Simulation summary

We ran revPBE on Zr3TiO8 in P-4m2 (at 10 GPa) and found that its mean atomic volume is 10.8 Å3/atom.
We ran r²SCAN on tetragonal LuBiAl2O6 in P4/mmm and found that its mean atomic volume is 10.2 Å3/atom.
We ran MEAM (force field) on monoclinic NiFe in Cm and found that its mean atomic volume is 11.5 Å3/atom. As measured, NiFe (P4/mmm) has a volume of 11.49 Å³/atom (diffraction).
When monoclinic GeSiN2O in Cm is calculated with MACE-MPA-0 (machine-learned potential), the mean atomic volume is 13.1 Å3/atom.
We ran GGA-PBEsol on trigonal CsTlCl2 in P-3m1 and found that its mean atomic volume is 35.9 Å3/atom.
We ran MACE-MPA-0 (machine-learned potential) on trigonal TiO2 (titanium dioxide) in P3121 and found that its mean atomic volume is 19.7 Å3/atom. As measured, TiO2 (P42/mnm) has a volume of 10.40 Å³/atom (diffraction).
When tetragonal ordered Ag2Sb0.5As0.5 in P4mm (+3% uniaxial strain parallel to [100]) is calculated with PET-OMat-S (machine-learned potential), the mean atomic volume is 20.5 Å3/atom.
When monoclinic Mn2P2O7 (manganese(II) pyrophosphate) in P21/c ((001) biaxial strain, ε = -0.8%) is calculated with LDA (remark: not the ground state), the mean atomic volume is 10.8 Å3/atom. Measurements on unstrained Mn2P2O7 (C2/m) find a volume of 11.45 Å³/atom (diffraction).
We ran GGA-PBE on monoclinic Au2NiSn in C2/m (at 0.5 GPa) (remark: doubtful: it relaxed to a cell whose proportions differ from the given one's by over 8%) and found that its mean atomic volume is 18.2 Å3/atom.
We ran GGA-PBE on rhombohedral GaAlAsSb in R3m ((0001) biaxial strain, ε = +1%) and found that its mean atomic volume is 27.4 Å3/atom.
We ran PET-MAD-S 1.6 (machine-learned potential) on trigonal ordered Si0.5Ge0.5 in P3m1 and found that its mean atomic volume is 21.4 Å3/atom.
We ran GGA-PBE on perovskite lanthanum indate and found that its mean atomic volume is 14.5 Å3/atom. In the lab, LaInO3 (Pnma) shows a volume of 13.97 Å³/atom (295 K, diffraction).
We ran GGA-PBEsol on monoclinic ordered Ge0.75Si0.25O2 in C2/m and found that its mean atomic volume is 9.0 Å3/atom.
When cubic ordered InSb0.25P0.75 in P-43m ((001) biaxial strain, ε = +4.5%) is calculated with r²SCAN, the mean atomic volume is 29.0 Å3/atom.
We ran GGA-PBEsol on Ga3Al2As4Sb in R3m (+1.6% biaxial strain in the (0001) plane) and found that its mean atomic volume is 24.5 Å3/atom.
We ran r²SCAN on cubic LaOs4Sb12 in Im-3 (at 6 GPa) and found that its mean atomic volume is 23.0 Å3/atom.